First-principles data

Compound & Space group & Case & measured & Theory & Remark & Result \\
\hline
tetragonal BaLa$_4$Bi$_4$Te & I4/mmm, #139 & - & - & DFT (r2SCAN) & - & computed VBM–CBM gap 0.0 eV \\
monoclinic LiCl·6H$_2$O & C2, #5 & - & - & DFT (r2SCAN) & - & computed E$_g$^dir 4.36 eV \\
orthorhombic K$_4$PdP$_2$Cl$_2$ & Ima2, #46 & - & - & hybrid DFT (HSE06) & - & computed VBM–CBM gap 2.1 eV \\
copper aluminate spinel & - & - & - & DFT-PBE & - & largest local moment 0.62 Bohr magnetons; net magnetization 0.17 T; spin polarization ratio at the Fermi energy (absolute value) 100 %; energetic preference for ferromagnetism over the lowest-lying alternative ordering 20 meV per magnetic atom \\
Li2PdGa & F-43m & - & - & DFT (r2SCAN) & - & volume 14 Å^3/atom \\
tetragonal TaNb$_2$ReOs$_2$ & P4/mmm, #123 & without spin polarization & - & DFT (r2SCAN) & - & density 16.09 g/cm³; cohesive energy (E$_{coh}$) 7.72 eV per atom; DOS at the Fermi level 0.82 per eV per atom \\
trigonal cesium hexafluoroosmate(IV) & P-3m1, #164 & - & - & r²SCAN+rVV10 & the magnetic order is undecided & largest local moment 1.00 Bohr magnetons; net magnetization 0.00 T \\
monoclinic Na$_2$MoF$_6$ & C2/m, #12 & - & - & r²SCAN+U & - & formation energy per atom -2.9 eV per atom \\
orthorhombic Cs$_2$ZnBrCl$_3$ & Pnma, #62 & - & - & HSEsol & - & density 3.62 g/cm³; E$_{hull}$ (compound itself excluded from the hull) 7 meV atom⁻¹ \\
hexagonal Ge2Sb2Te5 & P-3m1 & - & formation enthalpy -96.16 kJ/mol (layered tetradymite-like, 298 K, silver-saturated, extrapolated from 455-505 K, EMF of galvanic cells) & r²SCAN+rVV10 & - & formation energy per atom -0.1 eV per atom \\
NiMnO(PO4) & C2/c & - & - & r²SCAN+U & - & volume 11 Å^3/atom \\
KNa2PO4 & I-42m & - & - & DD-r²SCANH & - & computed VBM–CBM gap 8.9 eV \\
cubic Ti$_6$PtGe & Pm-3, #200 & - & - & DFT (r2SCAN) & the magnetic order is undecided & largest local moment 0.06 Bohr magnetons; net magnetization 0.05 T; spin polarization ratio at the Fermi energy (absolute value) 11 %; energetic preference for ferromagnetism over the lowest-lying alternative ordering 1 meV per magnetic atom \\
rhombohedral TiVN$_2$ & R-3m, #166 & - & - & DFT (r2SCAN) & - & formation energy per atom -1.6 eV per atom \\
rhombohedral TlLaSe$_2$ & R-3m, #166 & - & - & r²SCAN+rVV10 & - & formation energy per atom -1.6 eV per atom \\
tetragonal dichlorine oxide & I4$_1$/amd, #141 & - & - & rev-vdW-DF2 & - & formation energy per atom 0.1 eV per atom \\
cubic Mn$_4$Rh$_3$Te$_4$ & P-43m, #215 & - & - & r²SCAN+rVV10 & - & formation energy per atom -0.4 eV per atom \\
tetragonal BaPb$_2$MgF$_8$ & P4/mmm, #123 & - & - & hybrid DFT (HSE06) & - & magnetic moment 0.0 μB/atom \\
monoclinic PtCuAl & P2/m, #10 & - & - & DFT (r2SCAN) & - & formation energy per atom -0.6 eV per atom \\
LuNiO3 & P21/c & - & ordered moment 1.4 μB (monoclinic P21/n, for Ni, larger-moment Ni site, charge-ordered) & r²SCAN+U & - & largest local moment 1.49 Bohr magnetons; net magnetization 0.23 T; energetic preference for ferromagnetism over the lowest-lying alternative ordering 15 meV per magnetic atom \\
Co3Sc2F15 & C2/m & - & - & DFT-PBEsol & - & largest local moment 2.88 Bohr magnetons; net magnetization 0.08 T; spin polarization ratio at the Fermi energy (absolute value) 7 %; energetic preference for ferromagnetism over the lowest-lying alternative ordering -82 meV per magnetic atom \\
orthorhombic LiMn$_2$TeO$_6$ & Pnn2, #34 & - & - & DFT (r2SCAN) & - & formation energy per atom -1.7 eV per atom \\
orthorhombic CsNiO$_2$ & Cmce, #64 & - & - & PBE+U & - & density 4.67 g/cm³ \\
rhombohedral cadmium metasilicate & R-3, #148 & - & CdSiO3 (P21/c): band gap 5.1 eV (powder, 10 K, synchrotron UV-VUV luminescence excitation edge) & hybrid DFT (HSE06) & - & computed VBM–CBM gap 4.2 eV \\